Computed values

Ni5Ge in C2/m, #12 | SevenNet-l3i5 (machine-learned potential) | volume per atom 11 Å^3/atom
Rb2NaCrF6 in Fm-3m | HSE06 | volume per atom 15 Å^3/atom; vs observed: volume = 14.91 Å³/atom (diffraction)